## α-NiS, -2.4% uniaxial strain parallel to [1-100]
DFT (PBEsol) results
remark: doubtful
mean Fermi velocity ⟨vF⟩: 3.395 10⁵ m/s

## VWSi4 (P4/mmm)
PET-OMAD-S (machine-learned potential) results
lowest optical phonon frequency at Γ (imaginary shown as negative): 172.7 cm^-1

## YCo2Si2 (I4/mmm)
PET-OMAD-S (machine-learned potential) results
arithmetic mean of the Voigt and Reuss shear moduli: 99.35 GPa
Young's modulus E in the Hill approximation: 243.7 GPa
elastic stiffness coefficient c11: 260.3 GPa
elastic stiffness coefficient c12: 100.5 GPa
elastic stiffness coefficient c13: 94.23 GPa
elastic stiffness coefficient c33: 240.4 GPa

## ε-TiH2 (I4/mmm)
PET-OMat-S (machine-learned potential) results
formation energy from the elements: -0.51 eV atom⁻¹
observed: formation enthalpy = -144.3 kJ/mol (298.15 K)

## ordered Ta0.5Nb0.5C (P-6m2)
DFT (PBEsol) results
ρ0λ within the basal plane: 11.09 10⁻¹⁶ Ω m²
ρλ product along [001]: 5.795 10⁻¹⁶ Ω m²

## ordered Hf0.5Ti0.5N (P4/nmm), (2,2) superlattice
DFT (PBEsol) results
bulk modulus K: 276 GPa

## In3Sn (I4/mmm)
DFT (PBEsol) results
maximum phonon frequency at Γ (simulation cell): 109.7 cm^-1

## AlBN2 (R3m), -2% biaxial strain in the (11-20) plane
PBE0@PBE results
computed band-gap energy: 5.04 eV

## rock-salt MgS (Fm-3m), +1.5% uniaxial strain along [110]
DFT (PBE) results
computed band-gap energy: 2.60 eV

## CaMg2N2 (P-3m1)
DFT (PBEsol) results
bulk modulus K: 107 GPa

## Al3BN2P2 (P-4m2)
HSE06 hybrid DFT results
computed direct band gap: 1.279 eV

## trigonal YOF
DFT (PBEsol) results
unit cell dimension a: 3.761 Å
c-axis length: 18.74 Å
density: 5.378 g cm⁻³
average nearest-neighbour interatomic distance: 2.296 Å
distance from oxygen to the closest atom in its first coordination shell: 2.241 Å
distance from O to its farthest first-shell neighbor: 2.246 Å
observed: a = 3.798, c = 18.886 Å (powder X-ray diffraction), density = 5.23 g/cm³ (rhombohedral, powder, X-ray density, X-ray diffraction)

## B2 W0.5Mo0.5
r2SCAN meta-GGA results
remark: doubtful
mean Fermi velocity ⟨vF⟩: 6.033 10⁵ m/s

## TiAl2Ru3 (P4/mmm)
DFT (PBEsol) results
D(E) averaged from about 0.2 eV below to about 0.2 eV above EF: 0.659 states/eV per atom
arithmetic mean of the Voigt and Reuss shear moduli: 109.6 GPa
Young's modulus E in the Hill approximation: 282.7 GPa
elastic stiffness coefficient c11: 373.6 GPa
elastic stiffness coefficient c12: 145.1 GPa
elastic stiffness coefficient c13: 152.7 GPa

## Ti3InGe (Pm-3m)
PET-OMAD-S (machine-learned potential) results
bulk modulus K: 96 GPa

## Cs2HgO2 (I4/mmm)
GLLB-SC results
me*: 0.94 m0

## tetragonal PbTiO3 (P4mm), (001)-plane biaxial strain: -1.6%
PET-MAD-S 1.6 (machine-learned potential) results
V/N: 13.3 A^3/atom
observed: unstrained PbTiO3 (P4mm): volume = 12.67 Å³/atom (158 K, diffraction)

## CdHgZnTe3 (P3m1)
DFT (PBEsol) results
density: 6.545 g cm⁻³
average nearest-neighbour interatomic distance: 2.724 Å
unit cell dimension a: 4.492 Å
c-axis length: 11.05 Å
mean distance d_avg of the 4 nearest atoms from the Cd site: 2.789 Å

## CaSi2Ge2 (P-3m1)
MACE-MPA-0 (machine-learned potential) results
remark: without LO-TO splitting
top zone-centre optical mode: 258 cm^-1

## NaNO2 (Imm2), (010)-plane biaxial strain: +0.5%
DFT-LDA results
computed direct band gap: 2.380 eV
observed: unstrained NaNO2 (Imm2): optical gap = 3.14 eV (293 K)

## Cu3Au-type Pt3Sn, at 12 GPa
PET-OMAD-S (machine-learned potential) results
arithmetic mean of the Voigt and Reuss shear moduli: 82.67 GPa
Young's modulus E in the Hill approximation: 225.6 GPa
elastic stiffness coefficient c11: 357.4 GPa
elastic stiffness coefficient c12: 236.6 GPa
elastic stiffness coefficient c44: 102.0 GPa
Hill-averaged Poisson ratio: 0.364

## α-Hf, +2% (0001) biaxial strain, out-of-plane dimension fixed
DFT (PBEsol) results
resistivity ρ at 300 K: 31.8 μΩ cm
observed: unstrained Hf (hcp, P63/mmc): resistivity = 32 μΩ cm

## InAl2Sb2As (I-4m2)
DFT (PBEsol) results
speed of sound (shear waves, polycrystal): 2.412 km s⁻¹
θD from elastic constants: 261.7 K

## luzonite Ga0.75Al0.25As (P-43m)
DFT (PBEsol) results
unit cell dimension a: 5.667 Å
density: 4.889 g cm⁻³
average nearest-neighbour interatomic distance: 2.454 Å